Within GGA-PBE, neutral antisite N on the C sublattice in Si2CN4 [Aea2] (28-atom cell) is found to have a calculated largest Eg near the Fermi energy of 1.210 eV and a calculated gap between the highest occupied and lowest unoccupied levels of 0.827 eV.
Si-I was studied in TPSS, where its calculated largest Eg near the Fermi energy equals 0.692 eV and its calculated gap between the highest occupied and lowest unoccupied levels equals 0.692 eV. Measurements on Si (Fd-3m) find a band gap of 1.12 eV (cubic, 298 K).
Neutral antisite N on the Al sublattice in ordered Al0.5Ga0.5N [P3m1] (36-atom cell) was studied in HSE06@PBE, where its calculated largest Eg near the Fermi energy equals 2.072 eV and its calculated gap between the highest occupied and lowest unoccupied levels equals 2.072 eV.
A neutral O vacancy (4-fold site) in InAl3O6 [R3] (40-atom cell) was studied in GGA-PBE, where its calculated largest Eg near the Fermi energy equals 2.575 eV and its calculated gap between the highest occupied and lowest unoccupied levels equals 2.575 eV.
Within HSE03, KCrP2S7 [C2] (remark: doubtful: the step to a band edge, which was taken from another method's bands, may not hold here) is found to have a calculated largest Eg near the Fermi energy of 2.479 eV and a calculated gap between the highest occupied and lowest unoccupied levels of 2.479 eV.
Within HSE03, Li substituting for Cu in CuMnO2 [P-1] (1 in 8) is found to have a calculated largest Eg near the Fermi energy of 1.833 eV, a calculated gap between the highest occupied and lowest unoccupied levels of 1.833 eV, a total spin magnetic moment of the cell of 0.000 μB and a maximum site-projected spin moment of 3.734 μB.
Within HSE06@PBE, quartz (SiO2) [P3221] is found to have a calculated largest Eg near the Fermi energy of 7.674 eV and a calculated gap between the highest occupied and lowest unoccupied levels of 7.674 eV. When it is measured, the band gap is 9.0 eV (quartz, approximate).
Ti substituting for Al in rhombohedral BiAlO3 [R3c] (1 in 8) was studied in GGA-PBEsol (remark: doubtful: the moment doesn't fit the electron count, so bands are partly filled on this k-mesh), where its calculated largest Eg near the Fermi energy equals 2.611 eV and its calculated gap between the highest occupied and lowest unoccupied levels equals 0.000 eV.
Within HSE, a neutral P vacancy in Al4PAs3 [Pmm2] (32-atom cell) is found to have a calculated largest Eg near the Fermi energy of 0.892 eV, a calculated gap between the highest occupied and lowest unoccupied levels of 0.223 eV, a total spin magnetic moment of the cell of 0.999 μB and a maximum site-projected spin moment of 0.090 μB.
Within DFT-LDA, Ga incorporated on the Zn sublattice in ZnIn2Se4 [I-4] (under +0.75% of biaxial strain in the (001) plane, 1 in 5) is found to have a calculated largest Eg near the Fermi energy of 0.744 eV and a calculated gap between the highest occupied and lowest unoccupied levels of 0.000 eV. Experiment gives undoped ZnIn2Se4 (I-4) a band gap of 1.82 eV.
A neutral O vacancy in BeO [P42/mnm] (32-atom cell) was studied in revTPSS, where its calculated largest Eg near the Fermi energy equals 4.614 eV and its calculated gap between the highest occupied and lowest unoccupied levels equals 4.614 eV. In the lab, undoped BeO (wurtzite, P63mc) shows a band gap of 10.6 eV.
P incorporated on the S sublattice in ordered MgS0.5Se0.5 [C2/m] (under -2.4% of biaxial strain in the (11-20) plane ({110} on the underlying cubic axes), 1 in 9) was studied in vdW-DF-cx, where its calculated largest Eg near the Fermi energy equals 1.677 eV and its calculated gap between the highest occupied and lowest unoccupied levels equals 0.000 eV.
The neutral Cd self-interstitial in ordered Cd0.5Zn0.5Se [Pmc21] (32-atom cell) was studied in mBJ (remark: doubtful), where its calculated largest Eg near the Fermi energy equals 1.352 eV. In experiments on undoped Cd0.5Zn0.5Se (alloy, F-43m), the band gap is 2.1 eV (experimental value quoted from Adachi's 2009 compilation).
Within GGA-PBE, ordered Hf0.25Zr0.75O2 [P-42m] is found to have a calculated largest Eg near the Fermi energy of 4.130 eV and a calculated gap between the highest occupied and lowest unoccupied levels of 4.130 eV.
A sheet of MoS2 was studied in HSE, where its calculated largest Eg near the Fermi energy equals 2.379 eV and its calculated gap between the highest occupied and lowest unoccupied levels equals 2.379 eV.
Within GFN1-xTB (tight binding), As incorporated on the Ge sublattice (site 3 of 4) in Ge2Si5 [Cm] (25% As) is found to have a calculated largest Eg near the Fermi energy of 0.336 eV and a calculated gap between the highest occupied and lowest unoccupied levels of 0.000 eV.
Within RPBE, Cd2SSe [P3m1] (under -2.4% of biaxial strain in the (0001) plane) is found to have a calculated largest Eg near the Fermi energy of 0.918 eV and a calculated gap between the highest occupied and lowest unoccupied levels of 0.918 eV.
N incorporated on the O sublattice (next to 2 Mg) in ordered MgCd0.5Zn0.5SO [Pm] (25% N) was studied in SCAN, where its calculated largest Eg near the Fermi energy equals 0.311 eV and its calculated gap between the highest occupied and lowest unoccupied levels equals 0.000 eV.
Within HSE06@PBE, a neutral P vacancy in B6P [R-3m] (28-atom cell) (remark: doubtful) is found to have a calculated largest Eg near the Fermi energy of 0.627 eV. When undoped B6P (R-3m) is measured, the band gap is 3.3 eV (300 K, indirect).
Within HSE03, HfSiO4 [F-43m] is found to have a calculated largest Eg near the Fermi energy of 6.068 eV and a calculated gap between the highest occupied and lowest unoccupied levels of 6.068 eV. Experiment gives HfSiO4 (amorphous) a band gap of 6.0 eV.
Within HSE06@PBE, N incorporated on the O sublattice (site 2 of 3) in Al2O3 [R3m] (under -2% of biaxial strain in the (0001) plane, 8.33% N) is found to have a calculated largest Eg near the Fermi energy of 2.838 eV, a calculated gap between the highest occupied and lowest unoccupied levels of 1.982 eV, a total spin magnetic moment of the cell of 1 μB and a maximum site-projected spin moment of 0.245 μB. In experiments on undoped Al2O3 (sapphire, R-3c), the band gap is 9.25 eV.
A neutral P vacancy in wurtzite GaP (36-atom cell) was studied in DFT-LDA, where its calculated largest Eg near the Fermi energy equals 0.595 eV and its calculated gap between the highest occupied and lowest unoccupied levels equals 0.000 eV. In experiments on GaP (P63mc), the band gap is 2.19 eV (nanostructure, film, 10 K, photoluminescence excitation).
Within HSE, ordered Ba0.5Sr0.5TiO3 [Pmm2] is found to have a calculated largest Eg near the Fermi energy of 3.446 eV and a calculated gap between the highest occupied and lowest unoccupied levels of 3.446 eV. Experimentally, Ba0.5Sr0.5TiO3 (alloy, Pm-3m) has an optical gap of 3.96 eV (film).
Within PBE0@PBE, N substituting for O (4-fold site) in SnSiO4 [Cmmm] (25% N) is found to have a calculated largest Eg near the Fermi energy of 3.495 eV, a calculated gap between the highest occupied and lowest unoccupied levels of 3.495 eV, a total spin magnetic moment of the cell of 1 μB and a maximum site-projected spin moment of 0.313 μB.
Within GGA-PBEsol, ordered Sc0.5Al0.5N [Cm] is found to have a calculated largest Eg near the Fermi energy of 3.163 eV and a calculated gap between the highest occupied and lowest unoccupied levels of 3.163 eV.
A neutral H interstitial in ScAlO3 [R3c] (70-atom cell) was studied in RPBE, where its calculated largest Eg near the Fermi energy equals 4.772 eV and its calculated gap between the highest occupied and lowest unoccupied levels equals 0.000 eV.
A neutral N vacancy (site 4 of 6) in In2AlN3 [Cm] (24-atom cell) was studied in PBE+D3, where its calculated largest Eg near the Fermi energy equals 1.260 eV and its calculated gap between the highest occupied and lowest unoccupied levels equals 0.000 eV.
Within GGA-PBEsol, neutral antisite As on the P sublattice (site 2 of 2) in ordered GaP0.5As0.5 [P2] (32-atom cell) is found to have a calculated largest Eg near the Fermi energy of 1.062 eV and a calculated gap between the highest occupied and lowest unoccupied levels of 1.062 eV. As measured, undoped GaP0.5As0.5 (alloy, F-43m) has a band gap of 2.0 eV (300 K).
Within GGA-PBEsol, Si incorporated on the I sublattice (site 1 of 2) in ZnI2O6 [P21] (25% Si) is found to have a calculated largest Eg near the Fermi energy of 2.481 eV and a calculated gap between the highest occupied and lowest unoccupied levels of 0.000 eV. In experiments on undoped ZnI2O6 (P21), the band gap is 3.9 eV (powder, optical absorption edge).
Sr3ZrTi2O9 [P-3m1] was studied in DFT-LDA, where its calculated largest Eg near the Fermi energy equals 2.164 eV and its calculated gap between the highest occupied and lowest unoccupied levels equals 2.164 eV.
GaAl2N3 [Cmc21] was studied in HSE06@PBE, where its calculated largest Eg near the Fermi energy equals 4.620 eV and its calculated gap between the highest occupied and lowest unoccupied levels equals 4.620 eV. Experiment gives GaAl2N3 (alloy, P63mc) a band gap of 4.87 eV (film, optical transmittance and reflectance).
Within HSE06@PBE, ordered Sn0.5Ge0.25Si0.25O2 [Cmm2] is found to have a calculated largest Eg near the Fermi energy of 3.605 eV and a calculated gap between the highest occupied and lowest unoccupied levels of 3.605 eV.